{"formula": "Pt5PdS12", "sg": "C2/m", "case": "-0.8% uniaxial strain along [100]", "xc": "rev-vdW-DF2", "average volume per atom [Å3/atom]": 19.2}
{"formula": "Rb3SF", "sg": "Pm-3m", "xc": "DFT-PBEsol", "formation enthalpy [eV atom⁻¹]": -1.62}
{"formula": "chalcopyrite MgP2Si", "case": "ε_[110] = -3%, uniaxial", "xc": "QSGW", "calculated electronic band gap [eV]": 2.37, "expt.": "unstrained MgP2Si (chalcopyrite, I-42d): band gap = 2.34 eV (UV-vis-NIR transmittance)"}
{"formula": "In2Cu2BiSb", "sg": "P-4m2", "case": "at 2 GPa", "xc": "DFT-r2SCAN", "volumetric change [%]": -2.720}